| Compound | Space group | System | Theory | Remark | Result | lab value |
|---|---|---|---|---|---|---|
| Pt5Ta | C2/m | - | PBEsol | - | density of electronic states g(E) within roughly 0.2 eV on either side of the Fermi level 0.664 states/eV per atom | - |
| TiNb3C4 | Pm-3m | on the lattice of Nb3CrC4 | LDA | - | density of electronic states g(E) within roughly 0.2 eV on either side of the Fermi level 0.318 states/eV per atom | - |
| Heusler InCu2Sc | Fm-3m | under biaxial strain of +2% in the (001) plane | r2SCAN | - | lowest optical-branch frequency at the BZ center (negative for an imaginary mode) 107.1 cm⁻¹ | - |
| ordered Hf0.25Zr0.75F2 | R3m | - | SevenNet-0+D3(BJ) (machine-learned potential) | - | G_Hill 29.92 GPa; Young's modulus E in the Hill approximation 80.17 GPa; second-order elastic constant C11 204.4 GPa; second-order elastic constant C12 132.7 GPa; second-order elastic constant C13 50.30 GPa; second-order elastic constant C33 63.57 GPa | - |
| rock-salt CaO | Fm-3m | +1.8% shear strain between [110] and [001] | B3LYP | - | calculated Eg (direct) 6.027 eV; strain energy 1.354 meV/atom; σ_shear 1.437 GPa | unstrained CaO (NaCl type, Fm-3m): smallest direct gap 6.88 eV (single crystal, 2 K, direct gap at X point) |
| Sr3Na3AsSb2 | P-62m | under 6 GPa | LDA | without LO-TO splitting | top zone-centre optical mode 250 cm⁻¹ | - |
| ZnNiCoSc3 | I4/mmm | - | r2SCAN | doubtful: the cells may be in different spin or electronic states, so their differences needn't come from the stated change | volume per atom 16.3 Å3/atom | - |
| Sr3InO | Pm-3m | on the lattice of Ba3InO | PBEsol | - | avg. NN distance rNN 2.933 angstrom; mean bond length between the Sr site and its 2 nearest neighbours 2.708 angstrom | - |
| RuFeMn2 | Pmm2 | under 4 GPa | rev-vdW-DF2 | - | volume per atom 11.1 Å3/atom | - |
| ordered Pb2CdS1.5Se1.5 | C2/m | uniaxially strained by +2.25% along [010] | HSE06 | - | longest Pb bond length in the first coordination shell 3.147 angstrom; ⟨ε⊥⟩ -0.660 % | - |
| In2CuAgTe4 | I-42m | under biaxial strain of +1% in the (001) plane | LDA | - | strain energy 0.953 meV/atom; mean in-plane stress σ∥ (positive = tensile) 0.492 GPa | - |
| Ba3Zr2SnO9 | P-3m1 | - | HSE06 | - | calculated band gap Eg 5.49 eV | - |
| GdTeCl | P4/nmm | - | PBEsol | - | lowest optical-branch frequency at the BZ center (negative for an imaginary mode) 63.33 cm⁻¹ | - |
| Zr3SSe5 | P3m1 | - | HSE06+D3(BJ) | - | volume per atom 23.3 Å3/atom | - |
| AgSr2 | I4/mcm | - | optB88-vdW | - | calculated band gap Eg 0.00 eV | - |
| Au4H4SeS3 | Cm | - | rev-vdW-DF2 | doubtful: it includes the strain energy of another functional's geometry | excess enthalpy over a mechanical mixture of Aem2 AuHS and Aem2 AuHSe 4.409 meV/atom | - |
| LuZrF6 | Fm-3m | - | PBEsol | - | Poisson's ratio νH in the Hill approximation 0.361 | - |
| ordered AlP0.6Sb0.4 | R3m | - | r2SCAN | - | volume per atom 23.9 Å3/atom | - |
| Mn2CaP2 | P-3m1 | - | HSE06 | - | largest on-site spin moment 4.517 μB | ordered moment 4.2 μB (for Mn, give or take 0.5, at a low temperature, by neutron diffraction, on a single crystal) |
| Pt6Fe3ScZr2 | C2/m | - | PBEsol | - | magnetic moment per atom 0.54 μB/atom | - |
| WNb2CN2 | Amm2 | - | PBEsol+DMFT | - | largest persistent d-electron local moment in the paramagnet 0.090 μB; maximum instantaneous local moment of a d shell 1.631 μB; quasi-particle mass in units of the bare band mass 1.054 | - |
| TaTl3Te4 | I-43m | - | WC | - | conduction-band effective mass 0.58 m_e | - |
| Sn3TiO8 | Immm | - | rigid-ion Morse (force field) | - | volume per atom 11.6 Å3/atom | - |
| Ga4BAs5 | I-4m2 | - | DD-r2SCANH | - | calculated band gap Eg 1.18 eV | - |
| Mn2NiPt9 | P-3m1 | - | PBEsol | - | volume per atom 14.3 Å3/atom | - |
| Bi2Li2O2SSe | P4mm | - | rev-vdW-DF2 | - | conduction-band effective mass 0.27 m_e | - |
| BeMgCsF5 | P1 | - | PBEsol | - | static dielectric constant 5.7 | - |
| CuYSSe | P3m1 | - | r2SCAN | - | calculated band gap Eg 1.51 eV | - |
| Ga2CuLiSe4 | I-4 | - | r2SCAN+D4 | - | calculated band gap Eg 1.36 eV | - |
| ordered Sn0.125Ge0.875AsSe | P2 | - | r2SCAN+D3(BJ) | - | volume per atom 26.2 Å3/atom | - |
| Ba4AsBr2Cl3 | Imm2 | - | PBEsol | - | static dielectric constant 11.0 | - |
| Sn3Ni2Cu4Sb3 | R32 | - | HSE06 | - | K0 95 GPa | - |